formula, space group, system, experiment, theory, remark, result
Li3Fe4SnO8, P-1, -, -, PBE+U, -, average volume per atom 10.1 Å^3/atom
MoS2, -, "sheet, -0.8% uniaxial strain in its plane, at right angles to a shortest lattice vector", -, SevenNet-l3i5 (machine-learned potential), -, "ΔE vs. the undeformed cell 0.540 meV per atom; σ_2D (uniaxial, tensile positive) -0.741 N/m"
Mn2Al2PbSi, P4mm, -, -, MACE-MPA-0 (machine-learned potential), -, average volume per atom 16.5 Å^3/atom
InBN2, I-42d, -, -, PET-OMAD-S (machine-learned potential), -, K_0 222 GPa
ZrTaW2Si8, C222, uniaxial strain ε = -3% along [100], -, PBE+SOC, doubtful: it includes the strain energy of another functional's geometry, ΔE vs. the undeformed cell 13.28 meV per atom
Ti2Nb3N5, R-3m, -, -, DFT (PBE), without LO-TO splitting, highest Γ-point phonon frequency 550 1/cm
Cs2HgCl4, P21, biaxially strained by +0.8% in the (010) plane, -, DFT (PBEsol), -, calculated minimum vertical band gap 2.906 eV
LiBOTe, Pmm2, -, -, DFT (PBEsol), -, average volume per atom 14.4 Å^3/atom
RuCoAl2, P4/mmm, under 6 GPa pressure, -, DFT (PBEsol), -, average volume per atom 12.0 Å^3/atom
BiFeO3, P4mm, under 2 GPa pressure, BiFeO3 (R3c) at ambient pressure: volume 12.48 Å³/atom (diffraction), DFT-LDA, -, average volume per atom 12.3 Å^3/atom
In3Bi, Fm-3m, -, -, RPBE, -, DOS near E_F (about ±0.2 eV) 0.518 states/eV per atom
GeBi3SbS7, P3m1, -, -, r2SCAN+rVV10, -, average electron effective mass 0.24 m₀
HfS2, P63mc, -, -, PET-OMat-S+D3(BJ) (machine-learned potential), -, average volume per atom 21.8 Å^3/atom
Au3AsSe3, R3c, -, -, SevenNet-l3i5+D3(BJ) (machine-learned potential), -, lowest zone-center optical phonon frequency (negative if imaginary) 24.22 1/cm
Cr2MoCN2, Amm2, under 2 GPa pressure, -, DFT (PBEsol), -, DOS(E_F) 0.570 states/eV per atom
ordered CsPbCl1.5Br1.5, P-4m2, under 1 GPa pressure, "CsPbCl1.5Br1.5 (alloy, Pnma) at ambient pressure: band gap 2.6 eV (diffuse reflectance)", PBE+D3(BJ), -, calculated minimum vertical band gap 1.563 eV